BrIn2LiS3 [R-3m]
functional: r2SCAN meta-GGA
band centre from the valence band top (filled shells, Br 4p): -2.78 eV

SrCa [P4/nmm]
functional: r2SCAN meta-GGA
plasma frequency: 3.40 eV
rms Fermi velocity: 5.09 ×10⁵ m/s
resistivity times mean free path: 23.7 ×10⁻¹⁶ Ω m²
lowest plasma frequency: 3.40 eV
highest plasma frequency: 3.41 eV
resistivity times mean free path along best axis: 23.6 ×10⁻¹⁶ Ω m²

GeY6Zn5 [Cmmm]
functional: r2SCAN meta-GGA
nearest neighbours (Y–Zn): 2.97 Å
nearest neighbours (Y–Ge): 3.06 Å

Cl6MgMnSn [P-31c]
functional: r²SCAN+U+rVV10
theoretical band gap: 3.5 eV

Sc2MgIn5 [Pbam]
functional: r2SCAN meta-GGA
states at the Fermi level per eV per atom of its element (Sc 3d): 0.72
states at the Fermi level per eV per atom of its element (In 5s): 0.056
states at the Fermi level per eV per atom of its element (In 5p): 0.21

F6MoRbZn [Imma]
functional: r²SCAN+U
other spins edge below the valence band top: 1.39 eV
other spins edge above the conduction band bottom: 0.15 eV

AmKO8S2 [P-1]
functional: HSE06 hybrid DFT
theoretical least direct gap: 3.47 eV

orthorhombic As2BaZn2
functional: HSE06 hybrid DFT
theoretical least direct gap: 0.78 eV
theoretical band gap with spin-orbit coupling: 0.72 eV
experiment: As2BaZn2 (tetragonal ThCr2Si2-type (beta), I4/mmm): band gap = 0.23 eV (ceramic, four-probe dc conductivity)